Computed values

HSE06 run on L10 iron platinum, +2% uniaxial deformation along [100] finished: volume = 14.3 Å³ per atom [experiment: unstrained FePt (P4/mmm): volume 13.80 Å³/atom (diffraction)]
r2SCAN run on CaZnSi (C2/m) finished: volume = 19.6 Å³ per atom
PBEsol run on Y4Rh4PbSi3 (I4mm) finished: volume = 19.4 Å³ per atom
PET-MAD-S 1.6 (machine-learned potential) run on LuAgF4 (P4/mmm) finished: volume = 13.6 Å³ per atom